Calculated properties

crystal  space group  experiment  functional  result
BiPtSb  P2_13  -  r²SCAN, from the optical spectrum  free-carrier plasma energy 2.27 eV
BiAsO4  I41/a  BiAsO4 (phase not stated): formation enthalpy -795.21 kJ/mol (298.15 K)  DFT (PBEsol)  formation enthalpy -1.37 eV/atom
Ruddlesden-Popper Ba2PbO4  I4/mmm  -  DFT (r2SCAN)  modulus of elasticity in shear 48 GPa; elastic modulus 123 GPa
Cs2CoO3  Cmcm  -  r²SCAN+U  magnetic moment per atom 0.00 Bohr magnetons per atom
Tl2Y  P6/mmm  -  DFT (r2SCAN)  mass per unit volume 10.20 g/cm^3; decomposition energy ΔEd (compound minus competing phases) 146 meV/atom; crystal binding energy relative to isolated atoms 2.99 eV/atom; N(EF) 0.40 per eV per atom
In2Mg2Li  I4/mmm  -  DFT (r2SCAN)  mass per unit volume 4.37 g/cm^3; decomposition energy ΔEd (compound minus competing phases) 40 meV/atom; crystal binding energy relative to isolated atoms 2.15 eV/atom; N(EF) 0.36 per eV per atom
TiPN3  C2/m  -  hybrid DFT (HSE06)  computed electronic band gap 1.33 eV
InAuBaSb  Cmcm  -  linear response in PBEsol  λep 0.75
YPtSb  F-43m  -  r²SCAN+rVV10  magnetic moment per atom 0.00 Bohr magnetons per atom
Bi3Zr2Lu3  P6_3/mcm  -  DFT (PBE)  V/N 25.8 Å³ per atom
CdAu3  I4/mmm  -  DFT (r2SCAN)  formation enthalpy -0.16 eV/atom
InAuTh  P-62m  -  DFT (r2SCAN)  mass per unit volume 12.23 g/cm^3; decomposition energy ΔEd (compound minus competing phases) 48 meV/atom; crystal binding energy relative to isolated atoms 4.60 eV/atom; N(EF) 0.42 per eV per atom
Zr2N2Se  P6_3/mmc  -  DFT (r2SCAN)  computed electronic band gap 0.67 eV
O3-RhNaO2  -  volume 10.75 Å³/atom (diffraction)  r²SCAN+rVV10  V/N 10.6 Å³ per atom
Cu3VSe4  Pmn21  -  DFT (r2SCAN)  high-frequency dielectric constant ε∞ 10.19; lowest zone-center optical phonon frequency 38 1/cm; highest optical phonon frequency for q → 0 including the nonanalytic term 371 1/cm
TaZrCAs  P-3m1  -  DFT (r2SCAN)  magnetic moment per atom 0.00 Bohr magnetons per atom